First-principles data

[PBEsol+SOC] MnSiO3 in Pmma (remark: not the ground state): total magnetic moment per atom = 1.00 μ_B/atom
[WC] Mg2Pb4TeSSe4 in C2/m (remark: doubtful: it includes the strain energy of another functional's geometry): formation energy per atom = -0.70 eV atom⁻¹
[HSEsol] orthorhombic La₂Rh₄ZnIn₅ in Cmmm, no. 65 (remark: doubtful: the cell and its end members may not have kept one structure): LaRh₂Zn₃–LaRh₂In₃ mixing energy (P6/mmm endmembers as reference) = 1.531 meV/atom
[PET-MAD-S 1.6+D3(BJ) (machine-learned potential)] rhombohedral Ca₃Zn₃BiSb₂H₃ in R3, no. 146: V/N = 19.4 Å³ per atom
[DFT (LDA)] CoAsS in Pmn21: V/N = 14.0 Å³ per atom; vs observed: CoAsS (Pca21): volume 14.51 Å³/atom (diffraction)
[MACE-MPA-0 (machine-learned potential)] tetragonal SrLaRu₂Sn₂ in P4mm, no. 99: bulk modulus K = 49 GPa
[DFT-r2SCAN] CdHgS2 in I-42d: formation energy per atom = -0.52 eV atom⁻¹
[r2SCAN0] ZnSb2Te in R3m: calculated band gap = 0.79 eV
[DFT-PBEsol] tetragonal Ta₃Ga in P4/mmm, no. 123: V/N = 16.8 Å³ per atom
[MACE-MPA-0 (machine-learned potential)] rhombohedral In₂Ga₃P₃Sb₂ in R3m, no. 160 (remark: without LO-TO splitting): top zone-centre optical mode = 347 1/cm
[RS-DDH] tetragonal CsKRb₂Mg₄As₄ in I4mm, no. 107: calculated minimum direct band gap = 2.085 eV
[SevenNet-0 (machine-learned potential)] fluorite-type PtGa2 in Fm-3m, +2% uniaxial strain along [001] (remark: without LO-TO splitting): top zone-centre optical mode = 141 1/cm
[DFT-PBEsol] KNaLi2Te2 in P4mm: Debye temperature from elastic wave velocities = 208.2 K
[DFT-r2SCAN] trigonal Y₃ScC₂Se₂ in P3m1, no. 156: lattice parameter a = 3.705 Å, unit-cell parameter c = 13.01 Å, density ρ = 5.300 g cm⁻³, mean NN distance = 2.589 Å
[r2SCAN+SOC] orthorhombic TaAlSn in Imma, no. 74: formation energy per atom = 0.06 eV atom⁻¹
[DFT-HSE06] LaTlOSe2 in Aem2, on the lattice of LaInOSe2: calculated minimum direct band gap = 1.505 eV
[DFT-PBEsol] rhombohedral ScHfP₂ in R3̄m, no. 166: softest optical mode frequency at q = 0 (negative if unstable) = 160.0 1/cm, ρ_ph(300 K) in the ab plane = 15.87 μΩ cm, e-ph resistivity at 300 K (I ∥ c) = 17.14 μΩ cm, electron-phonon coupling parameter = 0.364, average distance an electron travels between collisions at 300 K = 7.967 nm
[HSEsol] Ti3Fe2Zn in P4/mmm, at 7.5 GPa: average DOS within approximately ±0.2 eV of the Fermi level = 0.154 states/eV per atom
[BLYP] Ga3B2As5 in I-4m2: V/N = 20.5 Å³ per atom
[DFT (LDA)] rhombohedral Ta₂GaC in R3m, no. 160: average DOS within approximately ±0.2 eV of the Fermi level = 0.352 states/eV per atom, Fermi velocity averaged over the Fermi surface = 5.387 10⁵ m/s
[PET-OMAD-S (machine-learned potential)] rhombohedral BaMgBiBr in R3̄m, no. 166: second-order elastic constant C44 = 19.96 GPa, Poisson's ratio (Hill) = 0.279, longitudinal sound velocity v_l (polycrystalline) = 3.033 km s⁻¹, transverse wave speed c_T in a polycrystalline solid = 1.679 km s⁻¹, Debye temperature from elastic wave velocities = 170.6 K
[DFT-HSE06] rhombohedral Sc₂ZnSnO₆ in R3, no. 146, +2% axial strain in the [0001] direction: calculated band gap = 4.79 eV
[rVV10] V2SSeTe2 in R3m: average DOS within approximately ±0.2 eV of the Fermi level = 0.545 states/eV per atom, degree of spin polarisation around E_F = -62.75 %, largest atomic spin magnetic moment = 0.864 Bohr magnetons
[DFT (LDA)] monoclinic LuScSe₂O₆F₂ in Pm, no. 6 (remark: doubtful): directional harmonic mean hole mass ⟨1/m_h*⟩⁻¹ = 2.078 m_e